Crystal & Space group & System & Functional & Remark & Result & experiment \\
\hline
tantalum carbide Ta8C5 & No. 166 & - & DFT-PBE & - & mean density of states in a window of roughly ±0.4 eV centred on EF 0.433 states/eV per atom & - \\
Ge3Si5C5Sn3 & No. 156 & uniaxial strain ∥ [1-100]: +2%, transverse dimensions constant & rev-vdW-DF2 & - & mean density of states in a window of roughly ±0.4 eV centred on EF 0.147 states/eV per atom; strain energy per atom 2.766 meV/atom; axial stress under uniaxial loading (tensile positive) 3.117 GPa & - \\
tantalum niobium carbide Ta3NbC2 & No. 11 & - & SCAN & - & mean density of states in a window of roughly ±0.4 eV centred on EF 0.283 states/eV per atom & - \\
EuSn3 & P4/mmm & - & DFT-PBE & - & mean density of states in a window of roughly ±0.4 eV centred on EF 0.392 states/eV per atom; maximum local spin moment 7.066 μB & - \\
hafnium zirconium vanadium selenide Hf2ZrVSe8 & No. 164 & +1% isotropic strain within the (0001) plane & PBE+D3(BJ) & - & mean density of states in a window of roughly ±0.4 eV centred on EF 0.324 states/eV per atom; spin polarisation in the vicinity of the Fermi level 55.81 %; maximum local spin moment 1.273 μB; strain energy per atom 1.718 meV/atom; average of the two in-plane principal stresses (tension taken as positive) 1.177 GPa & - \\
GeSi2C2Sn & No. 156 & uniaxial [11-20] strain of +0.8% & DFT-PBE & - & mean density of states in a window of roughly ±0.4 eV centred on EF 0.120 states/eV per atom & - \\
B2NAs & No. 6 & - & DFT-PBEsol & - & mean density of states in a window of roughly ±0.4 eV centred on EF 0.139 states/eV per atom & - \\
tantalum niobium carbide TaNb5C6 & No. 174 & -2% isotropic strain within the (0001) plane & DFT-r2SCAN & doubtful: the cell's symmetry or starting geometry may have kept it from a lower structure & mean density of states in a window of roughly ±0.4 eV centred on EF 0.488 states/eV per atom; strain energy per atom 13.17 meV/atom; average of the two in-plane principal stresses (tension taken as positive) -7.597 GPa & - \\
InB3N4 & No. 12 & - & DFT-r2SCAN & - & mean density of states in a window of roughly ±0.4 eV centred on EF 0.096 states/eV per atom & - \\
TaMo3S7Te & No. 8 & -1% isotropic strain within the (100) plane & PBE+D3(BJ) & doubtful & mean density of states in a window of roughly ±0.4 eV centred on EF 0.271 states/eV per atom & - \\
Nb4C3Si MAX phase & - & shear strain of +1.2% between the [0001] and [1-100] directions & DFT-PBEsol & - & mean density of states in a window of roughly ±0.4 eV centred on EF 0.435 states/eV per atom; strain energy per atom 1.152 meV/atom; stress in shear 2.484 GPa & - \\
Pt8Ge3Si5 & No. 6 & uniaxial strain ∥ [100]: +2%, transverse dimensions constant & DFT-PBE & - & mean density of states in a window of roughly ±0.4 eV centred on EF 0.292 states/eV per atom; strain energy per atom 4.674 meV/atom; axial stress under uniaxial loading (tensile positive) 4.232 GPa & - \\
Ti3Mo3Co7 & R3m & - & DFT-PBEsol & - & mean density of states in a window of roughly ±0.4 eV centred on EF 1.343 states/eV per atom & - \\
intermetallic WNbAl10 & No. 149 & uniaxial [0001] strain of -3% & DFT-PBEsol & doubtful & mean density of states in a window of roughly ±0.4 eV centred on EF 0.299 states/eV per atom & - \\
chromium nitride CrN & No. 139 & - & DFT-r2SCAN & - & mean density of states in a window of roughly ±0.4 eV centred on EF 0.180 states/eV per atom; maximum local spin moment 2.572 μB & CrN (NaCl type): ordered moment 2.4 μB (for Cr, low temperature, neutron diffraction) \\
Pt10Tl2AsP & No. 47 & uniaxial [100] strain of -1.6% & DFT-PBEsol & - & mean density of states in a window of roughly ±0.4 eV centred on EF 0.255 states/eV per atom; strain energy per atom 1.825 meV/atom; axial stress under uniaxial loading (tensile positive) -2.004 GPa & - \\
Mo3VS7Se & No. 156 & (0001) biaxial strain, ε∥ = -1.5%, ε⊥ = 0 & DFT (LDA) & - & mean density of states in a window of roughly ±0.4 eV centred on EF 0.225 states/eV per atom; maximum local spin moment 0.001 μB & - \\
tantalum molybdenum selenide TaMoSe4 & No. 164 & - & rSCAN & - & mean density of states in a window of roughly ±0.4 eV centred on EF 0.332 states/eV per atom & - \\
titanium germanide Ti5Ge3 & No. 193 & uniaxial strain ∥ [1-100]: -3%, transverse dimensions constant & DFT-PBE & - & mean density of states in a window of roughly ±0.4 eV centred on EF 0.713 states/eV per atom & - \\
W3NbGeSi7 & No. 107 & - & DFT-PBE & - & mean density of states in a window of roughly ±0.4 eV centred on EF 0.240 states/eV per atom & - \\
Ir2Ni6GeSi7 & No. 6 & (001) biaxial strain, ε∥ = +1%, ε⊥ = 0 & DFT-PBEsol & - & mean density of states in a window of roughly ±0.4 eV centred on EF 0.274 states/eV per atom; strain energy per atom 3.414 meV/atom; average of the two in-plane principal stresses (tension taken as positive) 4.258 GPa & - \\
tantalum titanium tin selenide TaTi2SnSe8 & No. 10 & under an applied pressure of 1 GPa & DFT-r2SCAN & doubtful & mean density of states in a window of roughly ±0.4 eV centred on EF 0.297 states/eV per atom & - \\
geversite (PtSb2) & - & +3% isotropic strain within the (001) plane & r2SCAN+rVV10 & - & mean density of states in a window of roughly ±0.4 eV centred on EF 0.192 states/eV per atom & - \\
Ti6VSiC4 & No. 187 & (10-10) biaxial strain, ε∥ = +3%, ε⊥ = 0 & SCAN & - & mean density of states in a window of roughly ±0.4 eV centred on EF 0.459 states/eV per atom; spin polarisation in the vicinity of the Fermi level 11.20 %; maximum local spin moment 1.693 μB & - \\
intermetallic ScTaAl2 & No. 31 & - & DFT-PBE & - & mean density of states in a window of roughly ±0.4 eV centred on EF 0.644 states/eV per atom & - \\
Ga6N3P2As & No. 156 & -1.2% isotropic strain within the (0001) plane & DFT-PBEsol & - & mean density of states in a window of roughly ±0.4 eV centred on EF 0.089 states/eV per atom; strain energy per atom 3.271 meV/atom; average of the two in-plane principal stresses (tension taken as positive) -2.689 GPa & - \\
Mo5B2Si (T2) & - & under an applied pressure of 7.5 GPa & DFT (LDA) & - & mean density of states in a window of roughly ±0.4 eV centred on EF 0.614 states/eV per atom & - \\
skutterudite LaOs4Sb12 & - & under an applied pressure of 8 GPa & DFT-r2SCAN & doubtful & mean density of states in a window of roughly ±0.4 eV centred on EF 0.302 states/eV per atom & - \\
zinc copper indium oxide ZnCuIn4O8 & No. 216 & - & BLYP & - & mean density of states in a window of roughly ±0.4 eV centred on EF 0.269 states/eV per atom; spin polarisation in the vicinity of the Fermi level -68.06 %; maximum local spin moment 0.552 μB & - \\
manganese silver nitride Mn3AgN & No. 115 & - & DFT-r2SCAN & - & mean density of states in a window of roughly ±0.4 eV centred on EF 0.583 states/eV per atom; maximum local spin moment 3.515 μB & Mn3AgN (Pm-3m): ordered moment 3.1 μB (powder, for Mn, 4.2 K, neutron diffraction) \\
molybdenum rhenium sulfide Mo3ReS8 & No. 187 & -3% isotropic strain within the (0001) plane & PBE+D3(BJ) & - & mean density of states in a window of roughly ±0.4 eV centred on EF 0.209 states/eV per atom; strain energy per atom 21.98 meV/atom; average of the two in-plane principal stresses (tension taken as positive) -7.266 GPa & - \\
strontium ruthenium oxide SrRuO3 & No. 12 & +2% isotropic strain within the (100) plane & DFT-PBE & - & mean density of states in a window of roughly ±0.4 eV centred on EF 0.624 states/eV per atom; strain energy per atom 1.621 meV/atom; average of the two in-plane principal stresses (tension taken as positive) 1.270 GPa & - \\